Simulation summary

ZrTiNbN$_{3}$ [Imm2] / PET-MAD-S 1.6 (machine-learned potential) / frequency of the lowest Γ-point optical mode (negative values denote imaginary frequencies) 29.88 cm⁻¹
fluorite-type CoSi$_{2}$(110) surface, film thickness 3.8 Å / LDA / electron work function 5.0 eV [expt.: CoSi2 (Fm-3m): work function = 4.4 eV]
HfTiO$_{4}$ [I-4m2], Nb incorporated on the Ti sublattice, 1 in every 5 substituted / PBEsol / substitution energy 1.3 eV
HfTiCl$_{8}$ [P2], Se incorporated on the Cl sublattice (site 4 of 4), 1 in every 24 substituted / PBE+D3(BJ) / total spin moment m$_{s}$ of the cell 1 μ_B / max. atomic spin moment m$_{s}$ 0.472 μ_B
Li$_{2}$HOI [Pnma] / PBE / mean atomic volume 20 Å^3/atom [expt.: volume = 19.12 Å³/atom (diffraction)]
rock-salt PaN / PBEsol / DOS within ~0.4 eV of E$_{F}$ 0.800 states/eV per atom
CdHgS$_{2}$ [P3m1] / Stillinger-Weber (force field) / mean atomic volume 25 Å^3/atom
GaAl$_{2}$Sb$_{3}$ [Cm], Sn incorporated on the Sb sublattice (next to 2 Al and 2 Ga), 1 in every 15 substituted / PBE / computed widest band gap in the vicinity of the Fermi level 0.678 eV / computed occupied-unoccupied gap 0.000 eV